DFT results

* intermetallic Pd3Cd7 in No. 229, at the lattice parameters of Pd3Ga7: r2SCAN average DOS within approximately ±0.4 eV of the Fermi level 0.315 states/eV per atom
* calcium vanadium fluoride CaV2F8 in No. 139: PBE+U formation energy per atom -3.39 eV/atom
* intermetallic AuCoSn2 in No. 146: PBE mass density 10.16 g/cm^3, nearest-neighbor distance averaged over all atoms 2.624 angstrom, a-axis length 7.227 angstrom, lattice constant c 16.05 angstrom, ⟨dNN⟩ (Co site, 8-fold coordination) 2.680 angstrom
* SbGaPAs in No. 25: PET-MAD-S 1.6 (machine-learned potential) (remark: without LO-TO splitting) ω_max(Γ) 279 cm⁻¹
* Ca2TiSiO6 in Fm-3m: r2SCAN+D3(BJ) cell volume per atom 10.1 Å^3/atom [experiment: volume = 10.17 Å³/atom (diffraction)]
* GeSi2O6 in No. 21: PBE a-axis length 5.197 angstrom, b lattice parameter 9.141 angstrom, lattice constant c 5.725 angstrom, mass density 2.745 g/cm^3, nearest-neighbor distance averaged over all atoms 1.647 angstrom
* AlB2-type HoB2, -1% equibiaxial strain in (0001): PBE+U (remark: doubtful) average DOS within approximately ±0.2 eV of the Fermi level 0.340 states/eV per atom, spin polarization near the Fermi level -5.04 %
* LiCaGaF6 in P-31c: PBE static relative permittivity 7.2